First-principles data

hexagonal divanadium nitride; r2SCAN+rVV10; average volume per atom: 10.3 Å3/atom
PbSnIn4Zn2Sr2 (P4mm, no. 99), (1+1) SL; r2SCAN (remark: doubtful: the k-mesh, or the interpolation on it, may be too coarse); DOS within ~0.4 eV of EF: 0.274 states/eV per atom
Hg2Cd2Mg2S4TeSe (Cm, no. 8), (2+2) SL; PBEsol; formation energy from the elements: -0.64 eV per atom
rutile germania; PBEsol; average volume per atom: 9.4 Å3/atom; vs experiment: volume 9.21 Å³/atom (diffraction)